DFT results

Measurements on C18H16S2 (P21/c) at ambient pressure find a volume of 10.58 Å³/atom (300 K, diffraction). At the HSE06+D3(BJ) level, C₁₈H₁₆S₂ [P2₁/c] (at 4.5 GPa) shows an average volume per atom of 8.0 Å³/atom.
According to PBEsol, Au₃PO₆ [Cmmm] has an average volume per atom of 12.7 Å³/atom.
At the PBEsol level, WS3 [Pm-3m] (+0.5% uniaxial strain along [111]) (remark: doubtful: the k-mesh, or the interpolation on it, may be too coarse) shows an average volume per atom of 25.0 Å³/atom.
According to r2SCAN, PbZnS₂O₈ [P3̄] has an average volume per atom of 12.5 Å³/atom.
According to r2SCAN, FeSi (iron silicide) [Pm3̄m] (-1% uniaxial strain along [001]) has an average volume per atom of 10.1 Å³/atom.
According to PBEsol, KNa₂Cl₃ (potassium sodium chloride) [P3̄m1] has an average volume per atom of 24.5 Å³/atom.
According to PET-MAD-S 1.6+D3(BJ) (machine-learned potential), In₃VO₇ (indium vanadium oxide) [R3m] (-2% biaxial strain in the (0001) plane) has an average volume per atom of 14.3 Å³/atom.
At the HSE06 level, ZnMnSi (zinc manganese silicide) [P4/nmm] (remark: not the ground state; doubtful: the cell isn't fully relaxed) shows an average volume per atom of 15.7 Å³/atom.